Crystal & Space group & Case & Theory & Remark & Result & experiment \\
\hline
Ge11Sn3 & Cm & - & r2SCAN & - & density of states within about 0.4 eV of the Fermi level 0.034 states/eV per atom & - \\
Ni3S2 & R32 & - & PBE & - & lattice constant a 5.723 Å; lattice constant c 7.135 Å; density 5.913 g/cm³; mean distance to the nearest neighbour 2.254 Å; shortest distance from Ni to its first shell of neighbours 2.254 Å; longest distance from Ni to its first shell of neighbours 2.538 Å & a = 5.745, c = 7.139 Å, density 5.82 g/cm³ (heazlewoodite) \\
HfSiO4 & I-4m2 & - & PBEsol & - & density 6.674 g/cm³; mean distance to the nearest neighbour 1.829 Å; lattice constant a 3.712 Å; lattice constant c 9.773 Å; mean distance from the Hf site to its 6 nearest neighbours 2.039 Å & HfSiO4 (phase not stated): density 6.97 g/cm³ \\
Nb2S3Se & P3m1 & - & LDA & doubtful: it includes the strain energy of another functional's geometry & formation energy -1.14 eV/atom & - \\
MnTiN2 & P63/mmc & - & revPBE & not the ground state & density of states within about 0.2 eV of the Fermi level 0.713 states/eV per atom; spin polarisation near the Fermi level 14.43 %; largest spin moment on one atom 2.323 μB & - \\
anatase TiO2 & I41/amd & +2.4% biaxial strain in the (001) plane & Buckingham (force field) & - & volume 11.6 Å³/atom & unstrained TiO2 (I41/amd): volume 11.17 Å³/atom (diffraction) \\
MoSTe & Cm & +3% uniaxial strain along [001] & LDA & - & volume 21.6 Å³/atom & - \\
WMoS4 & - & two-dimensional (2D) nanosheet, uniaxial strain of -1.5% in the sheet plane, transverse to the shortest primitive vector & revPBE+SOC & - & ionization potential 5.59 eV & - \\
Cu3Ge (tricopper germanide) & Pm-3m & - & PET-MAD-S 1.6 (machine-learned potential) & - & longitudinal speed of sound in a polycrystal 4.416 km/s; transverse speed of sound in a polycrystal 2.109 km/s; elastic Debye temperature 305.2 K & - \\
Ti3MoN2 & C2221 & - & r2SCAN & doubtful: it includes the strain energy of another functional's geometry & formation energy -1.19 eV/atom & - \\
CaGe2 & I4/mmm & - & MACE-MPA-0 (machine-learned potential) & - & energy relative to the P63mc structure 153.6 meV/atom & - \\
alpha-PbO2-type tin(IV) oxide & Pbcn & - & r2SCAN & - & calculated band gap 2.07 eV & SnO2 (Pbcn): band gap 3.74 eV (film, optical transmission) \\
SrPbTi2O6 & Pmm2 & - & LDA & - & mean electronic relative permittivity 6.492; long-wavelength refractive index (mean over directions) 2.548 & Pb0.5Sr0.5TiO3 (alloy): refractive index 2.27 (film, at 532 nm) \\
ZrTiH4 & C2/m & - & PBE & - & formation energy -0.50 eV/atom & - \\
CoNi2Si6 & Immm & pressure: 10 GPa & MS2 & - & density of states within about 0.2 eV of the Fermi level 0.118 states/eV per atom & - \\
MgHg2STe2 & P3m1 & - & MACE-MPA-0 (machine-learned potential) & - & shear modulus (Hill average) 14.57 GPa; Young's modulus (Hill average) 38.76 GPa; elastic constant C11 61.65 GPa; elastic constant C12 30.21 GPa; elastic constant C13 22.91 GPa; elastic constant C33 67.55 GPa & - \\